First-principles data

[DFT-PBE] rhombohedral Sb (remark: doubtful): electronic density of states near the Fermi level (within about 0.4 eV) = 0.175 states/eV per atom
[DFT (r2SCAN)] Ti2ZrHfGe4Si4 (C222): electronic density of states near the Fermi level (within about 0.4 eV) = 0.331 states/eV per atom
[optB88-vdW] Ti7C3N4 (I4mm): electronic density of states near the Fermi level (within about 0.4 eV) = 0.323 states/eV per atom
[MS2] ordered Ta0.5Nb0.5O2 (P-42_1m): electronic density of states near the Fermi level (within about 0.4 eV) = 0.414 states/eV per atom
[DFT-PBE] ordered PdSi0.25Ge0.75 (P2_1/m), at 12 GPa: electronic density of states near the Fermi level (within about 0.4 eV) = 0.264 states/eV per atom
[DFT (r2SCAN)] Nb3AsP2 (Cm), Cm order with 25% unlike pairs: electronic density of states near the Fermi level (within about 0.4 eV) = 0.230 states/eV per atom
[DFT-PBE] MoBaP2O8 (P-3m1): electronic density of states near the Fermi level (within about 0.4 eV) = 0.216 states/eV per atom, degree of spin polarisation around EF = 98.01 %, highest spin magnetic moment among all atomic sites = 1.623 μB; vs measured: MoBaP2O8 (C2/m): ordered moment 1.42 μB (for Mo, with a calculated covalent form factor, at 1.5 K, by neutron diffraction, on a powder)
[DFT-PBEsol] Ta3RhO8 (P2/m) (remark: doubtful: the average over energy may be far from the value at the Fermi level itself, and can even change the other way): electronic density of states near the Fermi level (within about 0.4 eV) = 0.365 states/eV per atom